| formula | symmetry | system | method | remark | result | expt. |
|---|---|---|---|---|---|---|
| wurtzite MgO | P63mc | at 3 GPa | DFT-PBEsol | - | relative volume variation -8.543 % | - |
| TiSe2 | - | nanosheet, lattice fixed to that of SnSe2 | DFT-PBEsol | - | softest optical mode frequency at q = 0 (negative if unstable) -77.75 cm⁻¹ | - |
| Li3Ag2F5 | Immm | - | PBEsol+D3(BJ) | - | hole conductivity effective mass (directional harmonic mean) 2.268 m₀ | - |
| NiAl7 | Cmmm, #65 | - | DFT-PBEsol | doubtful: the k-mesh, or the interpolation on it, may be too coarse | average DOS within approximately ±0.2 eV of the Fermi level 0.388 states/eV per atom | - |
| TaAs2 | C2/m | +0.8% biaxial strain in the (010) plane | DFT-PBEsol | - | computed E_gap 0.00 eV | - |
| half-Heusler MnPdSb | - | - | DFT-r2SCAN | - | C12 90.07 GPa; C44 40.15 GPa; highest spin magnetic moment among all atomic sites 4.187 μB; Hill-averaged Poisson ratio 0.368; vL (polycrystal) 4.255 km/s; polycrystalline shear wave velocity 1.944 km/s | ordered moment = 3.95 μB (for Mn, XMCD sum rules) |
| MoTa2VO8 | Cm, #8 | ε_biax = +1% in the (001) plane | DFT-PBE | - | longest Mo bond length in the first coordination shell 1.792 angstrom; out-of-plane strain normal to (001) -1.201 % | - |
| KNaMg2As2 | P4mm, #99 | - | PET-OMAD-S (machine-learned potential) | - | C44 10.94 GPa | - |
| NiB | Pnma, #62 | - | DFT-PBE | - | density of states at the Fermi level 0.389 states/eV per atom | - |
| TlInNP | R3m, #160 | under 1.5 GPa | PBE+D3(BJ) | doubtful | Fermi-surface average of vF 3.933 10⁵ m/s | - |
| TiBiFe2O6 | R3 | -2.25% uniaxial strain along [0001] | DFT-PBEsol | not the ground state | average DOS within approximately ±0.2 eV of the Fermi level 0.579 states/eV per atom; spin polarization near the Fermi level -98.23 %; highest spin magnetic moment among all atomic sites 3.785 μB; strain energy Es 2.286 meV/atom; applied uniaxial stress (σ > 0 for tension) -2.679 GPa | - |
| TaW3 | Pm-3n, #223 | ε_biax = +2% in the (110) plane | DFT-PBEsol | - | average DOS within approximately ±0.2 eV of the Fermi level 0.675 states/eV per atom; strain energy Es 15.90 meV/atom; mean biaxial stress (tension positive) 7.769 GPa | - |